DFT results

With hybrid DFT (HSE06), we obtain for trigonal Cs2BiF6 in P-3m1, trigonal a shear modulus (Hill average) of 8.07 GPa, a Young's modulus (Hill average) of 21.10 GPa, an elastic constant C11 of 32.11 GPa, an elastic constant C12 of 14.34 GPa, an elastic constant C13 of 12.67 GPa and an elastic constant C33 of 23.56 GPa.
Calculations on cubic ZrPtSn in F-43m, cubic (+1.5% uniaxial strain parallel to [001]) with PET-OMAD-S (machine-learned potential) yield an energy relative to the unstrained cell of 2.087 meV/atom and a uniaxial stress, positive in tension of 2.079 GPa.
With DFT (r2SCAN), we obtain for monoclinic Hg3Ga3SbAs2Te3 in Cm, monoclinic a formation energy of -0.2 eV per atom.
Experiment gives InSb (zincblende, F-43m) a band gap of 0.17 eV (300 K). With M06-2X, we obtain for InSb in P42/mnm a calculated band gap of 2.8 eV.
Calculations on cubic ZrNbVW in F-43m, cubic (keeping the TiNbVW lattice) with DFT (r2SCAN) yield a phonon-limited resistivity at 300 K of 25 μΩ cm.
With DFT (r2SCAN), we obtain for hexagonal Sc2Ni2Te in P-6m2, hexagonal a volume of 19 Å³ per atom.
With MS-PBEl, we obtain for rock-salt GeC in Fm-3m, cubic a volume of 10 Å³ per atom.
Calculations on HgMg2ZnSeTe3 in Amm2 with DFT (PBEsol) yield a volume of 30 Å³ per atom.
As measured, ZnAs (Pbca) at ambient pressure has a thermal conductivity of 2 W/(m K) (295 K, total conductivity measured at 2-400 K). Calculations on CdSb-type ZnAs (at 8 gigapascals) with DFT (PBEsol) yield a lowest optical phonon at the zone centre (negative if imaginary) of 43.86 cm⁻¹, a mean lattice thermal conductivity at 300 K of 3.317 W/(m K) and a mean lattice thermal conductivity at 300 K with a single isotope of each element of 3.334 W/(m K).
Calculations on alpha-MnSe with r2SCAN+SOC (remark: not the ground state) yield a density of states within about 0.2 eV of the Fermi level of 0.088 states/eV per atom, a largest spin moment on one atom of 4.514 μB and a largest orbital moment on one atom, in size of 0.005 μB.
Calculations on K3AgCl4 in Cmmm with optB88-vdW yield a calculated smallest direct gap of 3.151 eV.
Calculations on monoclinic Bi4SeS3Te2 in Pm, monoclinic with DFT (r2SCAN) (remark: doubtful: it includes the strain energy of another functional's geometry) yield a formation energy of -0.3 eV per atom.
Calculations on orthorhombic Cl3F in Cmc21, orthorhombic (at 8 gigapascals) with HSE06+D3 yield a longest distance from Cl to its first shell of neighbours of 1.967 Å and a change in volume of -37.14 %.
Calculations on orthorhombic Ti2ZnGa5 in Cmmm, orthorhombic with DFT (PBEsol) yield a density of 6.977 g/cm³, a mean distance to the nearest neighbour of 2.645 Å, a lattice constant a of 5.328 Å, a lattice constant b of 8.563 Å, a lattice constant c of 5.319 Å and a mean distance from the Ti site to its 12 nearest neighbours of 2.788 Å.
Calculations on monoclinic SiTe2F5 in C2/m, monoclinic with HSE06+D3(BJ) yield a density of states within about 0.2 eV of the Fermi level of 0.135 states/eV per atom.
In the lab, unstrained ZnTe (F-43m) shows a band gap of 2.3 eV (bulk). Calculations on ZnTe in F-43m (+2.4% uniaxial strain along [110]) with hybrid DFT (HSE06) yield a calculated band gap of 2.1 eV.
Calculations on orthorhombic Al4GaN4As in Imm2, orthorhombic with vdW-DF-cx yield a density of states within about 0.2 eV of the Fermi level of 0.112 states/eV per atom.
With r2SCAN+SOC, we obtain for orthorhombic CsTlSiCl5Br in Imm2, orthorhombic (remark: doubtful) a hole mass (harmonic mean over directions) of 1.539 m_e.
Calculations on K2NiF4-type Ca2SiO4 (+4.5% [001]/[100] shear strain) with vdW-DF3-opt1 yield an energy relative to the unstrained cell of 7.076 meV/atom and a shear stress of 4.755 GPa.
With DFT (PBEsol), we obtain for rhombohedral Mg3ZrRh4 in R-3m, rhombohedral (remark: without LO-TO splitting) a highest zone-center phonon of 315 cm⁻¹.
Calculations on tetragonal YCo2SiSb in I4mm, tetragonal with mBEEF yield a formation energy of -0.6 eV per atom.
Calculations on tetragonal Hf3ZrN4 in P4/mmm, tetragonal with DFT (r2SCAN) yield a density of states within about 0.2 eV of the Fermi level of 0.292 states/eV per atom.
With AM05, we obtain for monoclinic FeRu3Pt8 in C2/m, monoclinic (remark: not the ground state; doubtful: it includes the strain energy of another functional's geometry) an energy of mixing from RuPt2 and FePt2 in the I4/mmm structure of 2.696 meV/atom.
Calculations on rhombohedral Ta2Mn3Be in R-3m, rhombohedral with MACE-MPA-0 (machine-learned potential) yield a shear modulus (Hill average) of 56.87 GPa, a Young's modulus (Hill average) of 155.3 GPa, an elastic constant C11 of 276.4 GPa, an elastic constant C12 of 175.1 GPa, an elastic constant C13 of 129.9 GPa and an elastic constant C33 of 304.9 GPa.
With DFT (PBEsol), we obtain for trigonal Cd3SSeTe in P3m1, trigonal a shear modulus (Hill average) of 14.87 GPa, a Young's modulus (Hill average) of 40.54 GPa, an elastic constant C11 of 73.45 GPa, an elastic constant C12 of 39.14 GPa, an elastic constant C13 of 34.86 GPa and an elastic constant C33 of 80.64 GPa.
With r2SCAN-L, we obtain for CrB-type ScSi (at 2.5 gigapascals) a density of states within about 0.2 eV of the Fermi level of 0.506 states/eV per atom and a mean Fermi velocity of 4.350 10⁵ m/s.
Calculations on monoclinic Pb3SSe2 in C2/m, monoclinic with DFT (r2SCAN) (remark: doubtful) yield a hole mass (harmonic mean over directions) of 0.142 m_e.
With hybrid DFT (HSE06), we obtain for Ta2MoB4 in Immm a volume of 10 Å³ per atom.
Calculations on monoclinic RbAgZnS2 in C2/c, monoclinic with MS0 yield a hole mass (harmonic mean over directions) of 0.446 m_e.
With hybrid DFT (HSE06), we obtain for orthorhombic CdMg2S2Se in Cmc21, orthorhombic a calculated band gap of 3.4 eV.
Calculations on rhombohedral Mg2InAl3O8 in R-3m, rhombohedral with DFT (PBEsol) (remark: without LO-TO splitting) yield a highest zone-center phonon of 688 cm⁻¹.
Calculations on CdPd2Cu in Fm-3m (on the lattice of ZnPd2Cu) with DFT (r2SCAN) yield a calculated band gap of 0.0 eV.